DFT-r2SCAN predicts that In8P3As5 (Pm) (+1% biaxial strain in the (001) plane) has an E_strain of 2.128 meV atom⁻¹ and a mean in-plane stress (negative in compression) of 1.252 GPa. SevenNet-l3i5 (machine-learned potential) predicts that KLaRu₂O₆ (P4/mmm, tetragonal) (ε_biax = -3% in the (100) plane, all other strains zero) has an E_strain of 29.14 meV atom⁻¹ and a mean in-plane stress (negative in compression) of -12.72 GPa. LAK predicts that LaYSc₂O₆ (P-3m1, trigonal) (-1% (0001) biaxial strain) has a calculated minimum direct band gap of 3.774 eV. DFT (LDA) predicts that Ba₂ZrTiO₆ (P4/mmm, tetragonal) ([001] axis strained uniaxially by +1.5%) (remark: doubtful) has a shortest Ti–neighbor distance in the first coordination shell of 1.899 Å. MACE-MPA-0 (machine-learned potential) predicts that α-Cr₂O₃ has a volume per atom of 10.3 Å^3/atom. Experiment gives it a volume of 9.64 Å³/atom (diffraction). DFT-PBEsol predicts that marcasite-type OsAs₂ has a wavenumber of the lowest-lying optical phonon at the Brillouin zone centre (negative if imaginary) of 130.1 cm⁻¹. PBE+D3 gives an ultrathin sheet of ordered InSe₀.₅S₀.₅ (uniaxial strain of +2.4% parallel to the shortest primitive vector) (remark: doubtful) an E_vac − E_VBM of 6.08 eV. HSE06@PBE gives In₂S₃ (P6₁, hexagonal) a calculated band gap of 2.65 eV. Experimentally, In2S3 (β, I41/amd) has a band gap of 2.1 eV (indirect). DFT-PBEsol gives ordered Sn₀.₅Ge₀.₅ (P6₃mc, hexagonal) ([0001] axis strained uniaxially by +1.2%) a wavenumber of the lowest-lying optical phonon at the Brillouin zone centre (negative if imaginary) of 37.78 cm⁻¹. DFT-PBE predicts that ordered Cd₀.₅Hg₀.₅Se (P3m1, trigonal) (+1.5% axial strain along [1-100] at fixed cross-section) has a wavenumber of the lowest-lying optical phonon at the Brillouin zone centre (negative if imaginary) of 28.92 cm⁻¹. DFT (LDA) gives PdPtSi (P-62m, hexagonal) a heat of formation of -0.77 eV/atom. DFT-PBEsol predicts that Ag3NiAl4 (R3) has a heat of formation of -0.17 eV/atom.